{"formula": "Ta₃C₂", "sg": "P6₃/mmc", "xc": "PBEsol", "lattice parameter a [angstrom]": 3.120, "unit-cell edge length c [angstrom]": 15.51, "crystallographic density Dx [g cm⁻³]": 14.39, "mean nearest-neighbour (NN) spacing [angstrom]": 2.162}
{"formula": "LaYO₃", "sg": "P3m1", "case": "+1.5% strain along the [0001] axis, no transverse cell relaxation", "xc": "PBEsol", "remark": "without LO-TO splitting", "highest phonon wavenumber at q = 0 (without LO–TO splitting) [cm^-1]": 487}
{"formula": "KCuVN₂", "sg": "P-4m2", "case": "-1.5% isotropic strain within the (001) plane", "xc": "PBEsol", "calculated E_gap [eV]": 0.00}
{"formula": "ZrSi₃O₈", "sg": "P-4m2", "case": "+3% isotropic strain within the (001) plane", "xc": "PET-OMAD-S+D3(BJ) (machine-learned potential)", "volume per atom [Å³ per atom]": 20.2}
{"formula": "LiHS", "sg": "Ama2", "xc": "PBEsol", "d_max from S to its first coordination shell [angstrom]": 1.361}
{"formula": "AuInS₂", "sg": "P3m1", "xc": "MACE-MPA-0 (machine-learned potential)", "formation energy from the elements [eV atom⁻¹]": -0.24}
{"formula": "PtTe", "sg": "R-3m", "case": "+1% isotropic strain within the (0001) plane", "xc": "PBE+D3(BJ)", "lattice parameter a [angstrom]": 4.005, "unit-cell edge length c [angstrom]": 19.42, "crystallographic density Dx [g cm⁻³]": 11.92, "mean nearest-neighbour (NN) spacing [angstrom]": 2.613, "min. Te–1NN distance [angstrom]": 2.613, "d_max from Te to its first coordination shell [angstrom]": 2.613, "observed": "unstrained PtTe (ZrCl-type rhombohedral, R-3m): a = 3.961, c = 19.815 Å (200 K, hexagonal setting, single crystal x-ray diffraction)"}
{"formula": "ordered Hf₀.₈Zr₀.₂Se₂", "sg": "P-3m1", "case": "biaxially strained by -2.4% in the (0001) plane, cell otherwise fixed", "xc": "rev-vdW-DF2", "strain energy [meV per atom]": 13.56, "avg. in-plane stress (+ = tension) [GPa]": -3.591}
{"formula": "ordered Mg₀.₅Zn₀.₅Se", "sg": "P3m1", "xc": "GLLB-SC", "calculated lowest direct bandgap [eV]": 2.943}
{"formula": "YScV₂Si₄S₄", "sg": "I4mm", "xc": "RPBE", "D(E) averaged from about 0.4 eV below to about 0.4 eV above EF [states/eV per atom]": 0.451}
{"formula": "SbB₇N₈", "sg": "Cm", "case": "uniaxial [010] strain of -1.5%", "xc": "GFN1-xTB (tight binding)", "calculated lowest direct bandgap [eV]": 1.632}
{"formula": "CuPt-ordered InAs₀.₅Sb₀.₅", "sg": "R3m", "xc": "PBEsol", "volume per atom [Å³ per atom]": 31.4}